{"compound": "ThIrSi3(100) surface", "space_group": "I4mm, #107", "system": "film thickness 6.4 Å", "method": "HSEsol", "density of states within about 0.2 eV of the Fermi energy [states/eV per atom]": 0.433}
{"compound": "MgCu5(10-10) surface", "space_group": "R32, #155", "system": "film thickness 6.5 Å", "method": "r²SCAN+rVV10", "density of states within about 0.2 eV of the Fermi energy [states/eV per atom]": 0.365}
{"compound": "PdAl3(100) surface", "space_group": "Pnma, #62", "system": "film thickness 10.1 Å", "method": "BEEF-vdW", "remark": "doubtful: the cells may differ in a second way, such as a distortion that only some of them made, so their differences needn't come from the stated change", "density of states within about 0.2 eV of the Fermi energy [states/eV per atom]": 0.335}
{"compound": "Mg2Au3Ag4(100) surface", "space_group": "C2/m, #12", "system": "film thickness 8.7 Å", "method": "DFT-LDA", "density of states within about 0.2 eV of the Fermi energy [states/eV per atom]": 0.299}
{"compound": "MnNb2S6", "space_group": "C2/m", "system": "sheet, 2 layers", "method": "r²SCAN+rVV10", "remark": "not the ground state", "density of states within about 0.2 eV of the Fermi energy [states/eV per atom]": 0.268, "degree of spin polarisation around EF [%]": -58.24, "largest local spin magnetic moment μ_spin [Bohr magnetons]": 3.234}
{"compound": "LaRhGa", "space_group": "P4/nmm", "system": "(100) surface, 8.6 Å film", "method": "HSE06 hybrid DFT", "density of states within about 0.2 eV of the Fermi energy [states/eV per atom]": 0.496}
{"compound": "Ag5Cu4", "space_group": "Fmmm", "system": "(010) surface, 6.1 Å film", "method": "optPBE-vdW", "remark": "doubtful", "density of states within about 0.2 eV of the Fermi energy [states/eV per atom]": 0.389}
{"compound": "GdCd3(0001) surface", "space_group": "P6_3/mmc, #194", "system": "film thickness 7.4 Å", "method": "r2SCAN meta-GGA", "remark": "doubtful", "density of states within about 0.2 eV of the Fermi energy [states/eV per atom]": 0.559}
{"compound": "PdTa2Te6", "space_group": "C2/m", "method": "r²SCAN+rVV10", "density of states within about 0.2 eV of the Fermi energy [states/eV per atom]": 0.250}
{"compound": "YPd2Zn4(100) surface", "space_group": "P4_2/mnm, #136", "system": "film thickness 7.3 Å", "method": "TASK", "remark": "doubtful", "density of states within about 0.2 eV of the Fermi energy [states/eV per atom]": 0.498}
{"compound": "CuNi3Sn2Sb", "space_group": "Cm", "system": "(010) surface, 6.0 Å film", "method": "r2SCAN meta-GGA", "density of states within about 0.2 eV of the Fermi energy [states/eV per atom]": 0.600}
{"compound": "SrNi2Ga2(100) surface", "space_group": "P4/nmm, #129", "system": "film thickness 8.4 Å", "method": "r2SCAN meta-GGA", "density of states within about 0.2 eV of the Fermi energy [states/eV per atom]": 0.540}
{"compound": "CsKPt2O4", "space_group": "Amm2, #38", "method": "r2SCAN meta-GGA", "density of states within about 0.2 eV of the Fermi energy [states/eV per atom]": 0.566}
{"compound": "PtNi2Ga(100) surface", "space_group": "I-4m2, #119", "system": "film thickness 7.5 Å", "method": "r2SCAN meta-GGA", "density of states within about 0.2 eV of the Fermi energy [states/eV per atom]": 1.188}
{"compound": "USbS", "space_group": "P4/nmm", "system": "(100) surface, 8.0 Å film", "method": "DFT (PBEsol)", "density of states within about 0.2 eV of the Fermi energy [states/eV per atom]": 1.989, "degree of spin polarisation around EF [%]": 77.28, "largest local spin magnetic moment μ_spin [Bohr magnetons]": 1.975}
{"compound": "Fe3Sn", "space_group": "P6_3/mmc, #194", "method": "DFT (PBEsol)", "density of states within about 0.2 eV of the Fermi energy [states/eV per atom]": 0.643, "degree of spin polarisation around EF [%]": -8.06, "largest local spin magnetic moment μ_spin [Bohr magnetons]": 2.240, "expt.": "ordered moment 2.2 μB (for Fe, saturation magnetisation)"}
{"compound": "AuCu(110) surface", "space_group": "Pm-3m, #221", "system": "film thickness 6.5 Å", "method": "r²SCAN+SOC", "remark": "doubtful", "density of states within about 0.2 eV of the Fermi energy [states/eV per atom]": 0.290}
{"compound": "ZrRh5Al4(101) surface", "space_group": "P4/mmm, #123", "system": "film thickness 8.7 Å", "method": "r2SCAN meta-GGA", "density of states within about 0.2 eV of the Fermi energy [states/eV per atom]": 0.411}
{"compound": "Pt2Pd7", "space_group": "P-62m, #189", "method": "DFT (PBEsol)", "density of states within about 0.2 eV of the Fermi energy [states/eV per atom]": 2.015, "isotropic shear modulus μ (Hill approximation) [GPa]": 41.25, "VRH-averaged elastic modulus E [GPa]": 116.4, "elastic constant C11 [GPa]": 288.5, "elastic constant C12 [GPa]": 219.1, "elastic constant C13 [GPa]": 142.6}
{"compound": "ZrNi2Ge3(101) surface", "space_group": "I4/mmm, #139", "system": "film thickness 7.7 Å", "method": "DFT (PBEsol)", "density of states within about 0.2 eV of the Fermi energy [states/eV per atom]": 0.668}
{"compound": "La4YSe5(001) surface", "space_group": "I4/m, #87", "system": "film thickness 6.0 Å", "method": "DFT (PBEsol)", "density of states within about 0.2 eV of the Fermi energy [states/eV per atom]": 0.473}
{"compound": "HfNiGe2", "space_group": "P4/nmm", "system": "(100) surface, 5.7 Å film", "method": "DFT (PBEsol)", "density of states within about 0.2 eV of the Fermi energy [states/eV per atom]": 0.598}
{"compound": "ordered Ga0.5Al0.5As(11-20) surface", "space_group": "P-3m1, #164", "system": "film thickness 9.4 Å", "method": "SCAN+rVV10", "remark": "doubtful: the cell's symmetry or starting geometry may have kept it from a lower structure", "density of states within about 0.2 eV of the Fermi energy [states/eV per atom]": 0.345}
{"compound": "LaAg2Al2", "space_group": "I4/mmm", "system": "(100) surface, 4.5 Å film", "method": "HSE06 hybrid DFT", "density of states within about 0.2 eV of the Fermi energy [states/eV per atom]": 0.677}